DFT results

DFT-PBEsol run on Si4GeC2Sn (Pm), +4.5% biaxial strain in the (100) plane finished: volume = 17.1 Å³/atom
TPSS run on Cs2SnBr3I3 (R3m) finished: volume = 45.6 Å³/atom
DFT-PBEsol run on TiNbGe₂ (Cmmm), under biaxial strain of -0.5% in the (001) plane finished: volume = 16.0 Å³/atom
DFT-PBEsol run on ScCu₂InO₄ (P3̄m1), under biaxial strain of +2% in the (0001) plane finished: volume = 13.4 Å³/atom
optB88-vdW run on TaMoS₃Se (P3m1) finished: volume = 20.0 Å³/atom
DFT-PBEsol run on GeSn₃C₄ (R3m) finished: volume = 15.3 Å³/atom
DFT-PBEsol run on Sr2ZrHfO6 (Pmm2) finished: volume = 14.0 Å³/atom
DFT-PBEsol run on layered perovskite Sr₂MoO₄ (I4/mmm), P = 6 GPa finished: volume = 13.3 Å³/atom
PET-OMAD-S (machine-learned potential) run on ZrSiC2 (R3m) finished: volume = 13.2 Å³/atom
PET-MAD-S 1.6 (machine-learned potential) run on LaCuOSe (lanthanum copper oxyselenide) (P4/nmm), under biaxial strain of +2% in the (001) plane finished: volume = 18.3 Å³/atom; vs experimental value: unstrained LaCuOSe (P4/nmm): volume = 18.19 Å³/atom (diffraction)
PBE+U run on Eu₂Os₃Tl₁₀ (P4/mbm) finished: volume = 24.6 Å³/atom
DFT-PBEsol run on Cu₂CdSnO₄ (C2/m), under biaxial strain of -2% in the (001) plane finished: volume = 13.7 Å³/atom
vdW-DF-cx run on Na₂Hg₂CSe (P6̄m2) (remark: doubtful: it relaxed to a cell whose proportions differ from the given one's by over 8%) finished: volume = 20.9 Å³/atom
PBE+D4 run on Cu2InGaO4 (P-3m1), -2.4% biaxial strain in the (0001) plane finished: volume = 12.0 Å³/atom
PBEsol+D3 run on MgZnO₂ (R3̄m), ε_[0001] = -1%, uniaxial finished: volume = 9.4 Å³/atom
DFT-PBE run on RbCsGeF₆ (P3m1) finished: volume = 18.9 Å³/atom